{"compound": "InGaAlSb3", "space_group": "Cm", "method": "r2SCAN+SOC", "remark": "doubtful: it includes the strain energy of another functional's geometry", "energy of formation [eV per atom]": -0.2}
{"compound": "LaAuCu4", "space_group": "F-43m", "method": "vdW-DF3-opt1", "energy of formation [eV per atom]": -0.3}
{"compound": "W8Al3C", "space_group": "P422", "method": "rSCAN", "calculated band gap [eV]": 0.0}
{"compound": "Mn2OsSn", "space_group": "F-43m", "method": "r²SCAN", "volume [Å³ per atom]": 16}
{"compound": "Mg2Sc2Cu", "space_group": "I4/mmm", "system": "-1% uniaxial strain along [100]", "method": "GGA-PBEsol", "remark": "without LO-TO splitting", "top optical phonon [cm⁻¹]": 259}
{"compound": "MgAuZn2", "space_group": "I-4m2", "method": "GGA-PBEsol", "density of states within about 0.2 eV of the Fermi level [states/eV per atom]": 0.243, "mean Fermi velocity [10⁵ m/s]": 10.71, "shear modulus (Hill average) [GPa]": 26.51, "Young's modulus (Hill average) [GPa]": 72.63, "elastic constant C11 [GPa]": 119.0, "elastic constant C12 [GPa]": 72.45}
{"compound": "WIr2Ga", "space_group": "P4/mmm", "method": "PET-OMat-S (machine-learned potential)", "elastic constant C44 [GPa]": 105.2, "Poisson's ratio (Hill average)": 0.303, "longitudinal speed of sound in a polycrystal [km/s]": 4.760, "transverse speed of sound in a polycrystal [km/s]": 2.528, "elastic Debye temperature [K]": 343.1}
{"compound": "Au3TaSe2Te2", "space_group": "Cmm2", "method": "HSE", "remark": "doubtful: it includes the strain energy of another functional's geometry", "energy of formation [eV per atom]": -0.4}
{"compound": "LaPb3", "space_group": "R-3m", "method": "GGA-PBEsol", "highest zone-centre vibration of the computed cell [cm⁻¹]": 119.8}
{"compound": "Mg3La", "space_group": "Pm-3m", "expt.": "Mg3La (Fm-3m): band gap 0 eV (a metal, no gap)", "method": "r²SCAN", "calculated band gap [eV]": 0.0}
{"compound": "La2Rh3Ge", "space_group": "R-3m", "system": "-3% biaxial strain in the (0001) plane", "method": "HSE", "density of states within about 0.2 eV of the Fermi level [states/eV per atom]": 0.421, "energy relative to the unstrained cell [meV/atom]": 21.58, "mean in-plane stress, positive in tension [GPa]": -6.566}
{"compound": "Na2ThCl6", "space_group": "P-31m", "method": "rVV10", "bulk modulus [GPa]": 14}
{"compound": "InGa5N6", "space_group": "P3m1", "method": "r²SCAN", "volume [Å³ per atom]": 12}
{"compound": "AgCuAl2Te4", "space_group": "I-4", "system": "+3% biaxial strain in the (100) plane, other dimensions held", "method": "GGA-PBEsol", "lowest optical phonon at the zone centre (negative if imaginary) [cm⁻¹]": 48.11}
{"compound": "HfTi2S6", "space_group": "P-31m", "method": "HSE03+SOC", "calculated smallest direct gap [eV]": 1.378}
{"compound": "ZnGa2SiAs2P2", "space_group": "Fmm2", "method": "GGA-PBEsol", "highest zone-centre vibration of the computed cell [cm⁻¹]": 446.3, "energy of mixing from ZnGa2SiAs4 and ZnGa2SiP4 in the I-42m structure [meV/atom]": 7.921}
{"compound": "Mo6B3C", "space_group": "Amm2", "system": "-1.5% biaxial strain in the (001) plane, other dimensions held", "method": "SevenNet-0 (machine-learned potential)", "energy relative to the unstrained cell [meV/atom]": 12.03, "mean in-plane stress, positive in tension [GPa]": -11.61}
{"compound": "BaSr5S2Se4", "space_group": "Cm", "method": "r²SCAN", "hole mass (harmonic mean over directions) [m_e]": 0.521, "energy of mixing from Ba3SSe2 and Sr3SSe2 in the P-3m1 structure [meV/atom]": 8.933}
{"compound": "ordered AlP0.5Sb0.5", "space_group": "Pmc21", "system": "at 6 GPa", "method": "WC", "calculated band gap [eV]": 0.8}
{"compound": "AgInSnS4", "space_group": "I-4", "method": "PET-OMat-S (machine-learned potential)", "bulk modulus [GPa]": 26}
{"compound": "chalcopyrite ZnSnP2", "system": "+0.8% uniaxial strain along [001]", "method": "GGA-PBEsol", "remark": "without LO-TO splitting", "top optical phonon [cm⁻¹]": 349}
{"compound": "SrIn2H2", "space_group": "P-3m1", "method": "GGA-PBEsol", "remark": "without LO-TO splitting", "top optical phonon [cm⁻¹]": 1197}
{"compound": "rhombohedral BiAlO3", "system": "+2.4% biaxial strain in the (11-20) plane", "method": "r²SCAN", "volume [Å³ per atom]": 12}
{"compound": "HfZnBi", "space_group": "I4/mmm", "system": "on the lattice of TiZnBi", "method": "HISS+SOC", "calculated band gap [eV]": 0.0}
{"compound": "CsBaCO3F", "space_group": "P-6m2", "method": "vdW-DF2", "energy of formation [eV per atom]": -2.7}
{"compound": "Nb2TaMo3", "space_group": "P4mm", "method": "HSE", "elastic constant C33 [GPa]": 374.2, "elastic constant C44 [GPa]": 55.70, "Poisson's ratio (Hill average)": 0.346, "longitudinal speed of sound in a polycrystal [km/s]": 5.575, "transverse speed of sound in a polycrystal [km/s]": 2.708, "elastic Debye temperature [K]": 355.6}
{"compound": "Ni2SnO4", "space_group": "Fd-3m", "method": "r²SCAN", "remark": "not the ground state", "net moment [μB per atom]": 0.6}
{"compound": "SrIrNi", "space_group": "Imma", "method": "HISS", "calculated band gap [eV]": 0.0}
{"compound": "ScZrSnC", "space_group": "P-3m1", "method": "HSE", "density of states within about 0.2 eV of the Fermi level [states/eV per atom]": 0.366, "shear modulus (Hill average) [GPa]": 78.23, "Young's modulus (Hill average) [GPa]": 192.5, "elastic constant C11 [GPa]": 231.5, "elastic constant C12 [GPa]": 73.41, "elastic constant C13 [GPa]": 59.59}
{"compound": "ordered Ga0.5Al0.5N", "space_group": "R3m", "system": "+1% biaxial strain in the (10-10) plane", "method": "r²SCAN", "lattice constant a [Å]": 3.129, "lattice constant c [Å]": 31.04, "density [g/cm³]": 4.684, "mean distance to the nearest neighbour [Å]": 1.916, "shortest distance from N to its first shell of neighbours [Å]": 1.897, "longest distance from N to its first shell of neighbours [Å]": 1.973}
{"compound": "wurtzite ZnO", "space_group": "P63mc", "system": "+4.5% shear strain between [1-100] and [11-20]", "expt.": "unstrained ZnO (P63mc): band gap 3.37 eV (powder, 10 K, photoluminescence)", "method": "DD-r2SCANH", "calculated smallest direct gap [eV]": 3.217}
{"compound": "PdGaO2", "space_group": "P63/mmc", "method": "DFT-LDA", "density of states within about 0.2 eV of the Fermi level [states/eV per atom]": 0.131}